First-principles data

formula & symmetry & measured & functional & result \\
\hline
Cl1 I2 Sb1 & Imm2, no. 44 & - & r2SCAN+rVV10 & conduction-band density-of-states effective mass 1.5 m₀; N$_{c}$ at 300 K 4.4e+19 per cm³; splitting between the lowest and second-lowest conduction bands 1.22 eV; m$_{h}$* 1.0 m₀; m$_{dh}$* 3.9 m₀; valence band effective density of states N$_{v}$ at 300 K 1.9e+20 per cm³ \\
Mg1 Te1 & Pm$\bar{3}$n, no. 223 & Mg1 Te1 (F-43m): band gap = 3.6 eV & DFT-HSE06 & calculated energy band gap 3.03 eV \\